Computed values

CdNZr₃ (Cmcm) by PBEsol => Debye characteristic temperature from elastic data 388.7 K
CuPd₂Sn (P4/mmm) by HSEsol => Debye characteristic temperature from elastic data 307.2 K
AlGa₃Zr₄ (Pmm2) by HSE06 => Debye characteristic temperature from elastic data 417.0 K
AlO₆SbZn₂ (R3), in the ScZn₂SbO₆ lattice by PBEsol => Debye characteristic temperature from elastic data 521.5 K
Bi₂LiNaTe₄ (P2/m) by PBEsol => Debye characteristic temperature from elastic data 176.7 K
CoNbNi (Cmcm) by HSE06 => Debye characteristic temperature from elastic data 447.7 K
Co3PtGe4 (C2/m) by PBEsol => Debye characteristic temperature from elastic data 380.7 K
Cd₂CuC₁₀N₄O₈H₁₄Cl₄ (P1̄) by HSE06 => Debye characteristic temperature from elastic data 249.1 K
HgK₂Se₄Ti (I4̄2m) by r2SCAN => Debye characteristic temperature from elastic data 187.4 K
TiCo (Pnma) by PBEsol => Debye characteristic temperature from elastic data 374.1 K; vs measured: TiCo (Pm-3m): Debye temperature 400 K (from elastic constants, quoted from Siethoff)
N₂Np (Fm3̄m) by LDA => Debye characteristic temperature from elastic data 442.9 K
At₂Cd (I4̄2d) by HISS => Debye characteristic temperature from elastic data 71.01 K